{"formula": "TiMn2Al", "sg": "P4/mmm, #123", "xc": "rSCAN", "remark": "doubtful", "net magnetic moment μ [Bohr magnetons per atom]": 0.79}
{"formula": "MoCo2Cu", "sg": "I4/mmm", "xc": "optB86b-vdW", "D(E) averaged from about 0.2 eV below to about 0.2 eV above E_F [states/eV per atom]": 0.628, "average electron speed at the Fermi level [10⁵ m/s]": 3.560}
{"formula": "C10H12N2O4", "sg": "P-1, #2", "xc": "HSE06+D3(BJ)", "remark": "doubtful: it includes the strain energy of another functional's geometry", "ΔH_f [eV atom⁻¹]": -0.41}
{"formula": "SrBiFeTiO6", "sg": "R3, #146", "xc": "HSE06", "remark": "not the ground state", "ΔH_f [eV atom⁻¹]": -2.33}
{"formula": "YB6", "sg": "Pm-3m, #221", "xc": "MVS", "D(E) averaged from about 0.2 eV below to about 0.2 eV above E_F [states/eV per atom]": 0.115}
{"formula": "ordered AlAs0.4Sb0.6", "sg": "R-3m, #166", "case": "+2% uniaxial strain along [0001]", "xc": "PET-OMat-S (machine-learned potential)", "E(ε) − E(0) [meV per atom]": 0.354, "applied uniaxial stress (σ > 0 for tension) [GPa]": 0.442}
{"formula": "C5H10N2O5", "sg": "C2/c, #15", "xc": "HSE06+D3(BJ)", "theoretical electronic band gap [eV]": 6.39}
{"formula": "Hf4MoWPb2", "sg": "P4/mmm", "xc": "MACE-MPA-0 (machine-learned potential)", "remark": "doubtful: it relaxed to a cell whose proportions differ from the given one's by over 8%", "bulk modulus B [GPa]": 109}
{"formula": "Cu2ZnY2S5", "sg": "Cm", "xc": "SG4", "remark": "doubtful: it includes the strain energy of another functional's geometry", "ΔH_f [eV atom⁻¹]": -1.05}
{"formula": "MgY3Sn2", "sg": "P4/mmm, #123", "xc": "PBEsol", "ΔH_f [eV atom⁻¹]": -0.53}
{"formula": "WV4", "sg": "I4/m, #87", "case": "-1% biaxial strain in the (001) plane", "xc": "PBEsol+DMFT", "maximum dynamically screened moment of a d shell in the paramagnetic state [μB]": 0.287, "highest instantaneous on-site magnetic moment of the d electrons [μB]": 1.881, "mass enhancement m*/m": 1.276}
{"formula": "TiPt2Al4", "sg": "R-3m, #166", "xc": "PBEsol", "ΔH_f [eV atom⁻¹]": -0.86}
{"formula": "Tl2Se", "sg": "P-3m1", "case": "on the lattice of In2Se", "xc": "optPBE-vdW", "bulk modulus B [GPa]": 34}
{"formula": "UFeGa5", "sg": "P4/mmm", "case": "+3% uniaxial strain along [110]", "xc": "r2SCAN", "theoretical electronic band gap [eV]": 0.00, "measured": "unstrained UFeGa5 (P4/mmm): band gap 0 eV (a metal, no gap)"}
{"formula": "BaPdPb3", "sg": "I4mm", "xc": "PBEsol", "frequency of the lowest Γ-point optical mode (negative values denote imaginary frequencies) [cm⁻¹]": 44.53}
{"formula": "VMnAl2", "sg": "P4/mmm, #123", "case": "+3% biaxial strain in the (001) plane", "xc": "PBEsol", "lattice constant a [Å]": 2.772, "c-axis lattice parameter [Å]": 7.030, "calculated density [g/cm³]": 4.914, "mean nearest-neighbour distance [Å]": 2.596, "distance from manganese to the closest atom in its first coordination shell [Å]": 2.558, "maximum distance from Mn to its first-shell neighbors [Å]": 2.772}
{"formula": "CuO", "sg": "P4_2/mmc, #131", "xc": "r2SCAN", "lattice constant a [Å]": 2.899, "c-axis lattice parameter [Å]": 5.135, "calculated density [g/cm³]": 6.120, "mean nearest-neighbour distance [Å]": 1.936, "distance from oxygen to the closest atom in its first coordination shell [Å]": 1.936, "maximum distance from O to its first-shell neighbors [Å]": 1.936, "measured": "CuO (C2/c): density 6.45 g/cm³ (298 K)"}
{"formula": "gamma-glycine (C2H5NO2)", "xc": "r2SCAN+D3(BJ)", "remark": "doubtful", "hole effective mass (harmonic mean over directions) [m₀]": 5.035}
{"formula": "Mo2VTe6", "sg": "C2/m, #12", "xc": "rev-vdW-DF2", "mean atomic volume [Å3/atom]": 25.8}
{"formula": "Ca3PbSe4", "sg": "P4/mmm, #123", "xc": "PBEsol", "elastic Debye temperature θ_D [K]": 278.3}
{"formula": "BaAg2AlSe4", "sg": "I222, #23", "xc": "PBEsol", "lattice constant a [Å]": 6.968, "b lattice parameter [Å]": 7.124, "c-axis lattice parameter [Å]": 8.056, "calculated density [g/cm³]": 5.780, "mean nearest-neighbour distance [Å]": 2.547}
{"formula": "Al7Sb5As2", "sg": "R3m", "case": "+1% biaxial strain in the (0001) plane", "xc": "TPSSh", "theoretical min. direct gap [eV]": 1.168}
{"formula": "C3H9ClSn", "sg": "P2_1/m, #11", "xc": "vdW-DF-cx", "remark": "doubtful", "conduction-band effective mass [m₀]": 0.66}
{"formula": "MgVO3", "sg": "Cmcm, #63", "xc": "r2SCAN", "remark": "doubtful: two programs disagree under PBEsol", "extinction coefficient κ (λ = 193 nm)": 0.898}